Computed values

GeAs2Te4 (space group R-3m), Cu substituting for Ge, 1 in 4; rVV10; substitution energy E<sub>sub</sub>: 0.61 eV
In13Bi3 (space group Amm2), neutral H interstitial, 32-atom cell, Bi-rich; DFT (LDA) (remark: doubtful: it includes the strain energy of another functional's geometry); formation energy: 0.30 eV
In5Ga3Te4Se4 (space group Cm), sheet, 1 layer; r2SCAN+D3(BJ); formation energy from the elements: -0.38 eV per atom
W<sub>2</sub>HfTiSi<sub>2</sub>Ge<sub>6</sub> (space group C2, No. 5); PET-OMat-S (machine-learned potential); isotropic aggregate V<sub>S</sub>: 3.127 km s⁻¹; Debye temperature from elastic constants: 412.2 K
VO<sub>2</sub>, (110)-cut slab, with a thickness of about 13 Å; DFT (PBEsol); cell length a: 2.801 Å; length of lattice vector b: 6.416 Å; mean nearest-neighbour distance: 1.829 Å; thickness excluding van der Waals radii: 12.34 Å
Ba<sub>2</sub>Ag (space group I4/mmm, No. 139), (110) facet, 11.5 Å slab; hybrid DFT (HSE06); work function: 2.35 eV
chalcopyrite AgInSe<sub>2</sub>, (110) facet, 8.6 Å slab; SevenNet-0 (machine-learned potential); γ<sub>surf</sub>: 0.24 J m-2
AgCu<sub>4</sub>F<sub>8</sub> (space group C2/m, No. 12), neutral V<sub>F</sub> defect (site 2 of 3), 26-atom supercell, elemental reference states; SevenNet-l3i5 (machine-learned potential) (remark: doubtful: it relaxed to a cell whose proportions differ from the given one's by over 8%); formation energy: 2.79 eV
delafossite CuInO<sub>2</sub> (space group R-3m, No. 166), Nb<sub>In</sub> defect, 25% Nb-doped; TASK (remark: doubtful: the moment doesn't fit the electron count, so bands are partly filled on this k-mesh); total spin moment m<sub>s</sub> of the cell: 1.847 μB; largest atomic spin magnetic moment: 1.347 μB
Al<sub>3</sub>P<sub>2</sub>Sb (space group P-4m2, No. 115), neutral Sb<sub>Al</sub> defect (site 4 of 4), calculated in a cell of 48 atoms; DFT (r2SCAN); mean outward relaxation of the nearest neighbours around the defect: 0.256 Å; largest displacement magnitude among host-lattice atoms: 0.257 Å
TaNb<sub>2</sub>Mo<sub>3</sub> (space group Amm2, No. 38), (010) facet, 6.4 Å slab; hybrid DFT (HSE06) (remark: doubtful: it includes the strain energy of another functional's geometry); γ<sub>surf</sub>: 3.37 J m-2
WSTe (space group P63mc); HSE06@PBE; computed band-gap energy: 0.97 eV
Mg<sub>3</sub>HfNi<sub>4</sub> (space group P4/mmm, No. 123), (110) facet, 4.3 Å slab; DFT (r2SCAN); DOS within ~0.2 eV of E<sub>F</sub>: 0.580 states/eV per atom
Cr<sub>12</sub>FeRu<sub>2</sub> (space group I4/m, No. 87); PET-OMat-S (machine-learned potential); formation energy from the elements: 0.07 eV per atom
Sr<sub>2</sub>SnO<sub>4</sub> (space group Cmce, No. 64), P<sub>Sn</sub> defect, 16.7% P-doped; hybrid DFT (HSE06); computed largest eigenvalue gap in the neighborhood of the Fermi level: 3.947 eV; computed energy separation between the highest filled and lowest empty states: 0.000 eV; vs measured: undoped Sr2SnO4 (Cmce): optical gap = 4.6 eV (roughly, at an unstated temperature, by optical absorption)
Zr3Cu4Al2 (space group C2/m), (110) surface, 7.6 Å film; MACE-MPA-0 (machine-learned potential); γ<sub>surf</sub>: 1.68 J m-2
AcFBrI (space group R3m, No. 160), two-dimensional crystal, thickness of 3 layers; r2SCAN+D3(BJ)+SOC; hole eff. mass (directional harmonic avg.): 0.669 m_e
Ti<sub>2</sub>Cr<sub>2</sub>C<sub>3</sub>N (space group R-3m, No. 166), (11-20) facet, 5.9 Å slab; hybrid DFT (HSE06); DOS within ~0.2 eV of E<sub>F</sub>: 0.261 states/eV per atom
BeZn3Te2S2 (space group Cmm2); DFT (r2SCAN); hole eff. mass (directional harmonic avg.): 0.345 m_e; Voigt–Reuss–Hill shear modulus: 34.09 GPa; E<sub>Hill</sub>: 87.01 GPa; frequency of the highest optical mode at Γ in the computed cell: 466.7 cm^-1; mixing energy relative to BeZn<sub>3</sub>Te<sub>4</sub> and BeZn<sub>3</sub>S<sub>4</sub> in the P-43m structure: 75.04 meV per atom; Voigt-Reuss-Hill Poisson ratio ν<sub>VRH</sub>: 0.276
BeZnS<sub>2</sub>, (11-20)-cut slab, thickness ≈ 7 Å, indexed as {110} in the underlying cubic cell, Se substituted for the outermost S; DFT (PBEsol); VBM depth below vacuum: 6.17 eV
K<sub>3</sub>Ta<sub>2</sub>FeO<sub>9</sub> (space group P-3m1, No. 164); HSEsol; computed largest eigenvalue gap in the neighborhood of the Fermi level: 1.331 eV; computed energy separation between the highest filled and lowest empty states: 1.331 eV; largest atomic spin magnetic moment: 2.747 μB
Mn<sub>5</sub>FeNi<sub>4</sub> (space group P4/m, No. 83), neutral Fe<sub>Mn</sub> defect (8-fold site), calculated in a cell of 30 atoms; hybrid DFT (HSE06); total spin moment m<sub>s</sub> of the cell: 77.98 μB; largest atomic spin magnetic moment: 3.974 μB
Mn<sub>4</sub>BeSn<sub>7</sub> (space group Imm2, No. 44), widely separated impurity pair; DFT (PBEsol); cell length a: 9.032 Å; length of lattice vector b: 10.58 Å; c: 9.128 Å; closest separation of the Be atom pair: 4.532 Å
TaWMo2S8 (space group Pm), neutral Mo-on-S antisite (site 5 of 8), 24-atom cell; r2SCAN+rVV10; DOS within ~0.4 eV of E<sub>F</sub>: 0.254 states/eV per atom